Calculated properties

Crystal, Symmetry, Case, Theory, Remark, Result, observed
Li2Ca11Mg21Pd2O36, Cm, -, PBE0, -, mass per unit volume 3.79 g/cc; ΔE vs. competing phases 95 meV per atom, -
ScTiN, P4/nmm, -, revTPSS, -, E_f -1.34 eV per atom, -
Ti2GeSi3, Pmma, (001) surface, RPBE, "on (001), O next to Ge, H to Ge and Ti", "RPBE activation energy for H2O dissociation from the gas phase 1.14 eV; ΔE‡(H2O* dissociation, RPBE) 1.20 eV; RPBE transition-state energy for H2O dissociation 1.14 eV", -
Cu2TaPdTe4(201), P-42m, -, r2SCAN, -, specific surface energy 0.46 J/m2, -
wurtzite GaN(10-10), -, -, the study of adsorption in HSE06+D4 (starting from r2SCAN's structures), -, hydrogen adsorption energy E_ads at the HSE06-D4 level -0.67 eV, -
BaCaSiO4, P3, -, "PBEsol ΔSCF, scaled to measurement", in a strongly distorted host, estimated position of the lowest-energy 4f–5d absorption of trivalent cerium 3.28 eV, -
Zr16PbC8BiTe6, Amm2, -, r2SCAN, -, mean atomic volume 18.3 Å^3/atom, -
GaRe2O6, P-31m, -, r2SCAN, -, E_f -1.69 eV per atom, -
BaIr2O6, R3, -, r2SCAN, -, mass per unit volume 7.37 g/cc; ΔE vs. competing phases 44 meV per atom; atomization energy per atom 5.09 eV per atom; DOS(EF) 0.29 per eV per atom, -
AgTiO2F, Ima2, -, r2SCAN, -, elastic shear modulus 51 GPa; elastic modulus (E) 137 GPa, -
Cr2AlC MAX phase, P63/mmc, -, PBEsol, -, elastic shear modulus 147 GPa; elastic modulus (E) 355 GPa, "shear modulus 105 GPa (polycrystal, ultrasonic speeds of sound), Young's modulus 278 GPa (polycrystal, 298 K, hot-pressed at 1400 C for 1 h)"
ZnTi6N4, Cmcm, -, r2SCAN, -, E_f -1.53 eV per atom, -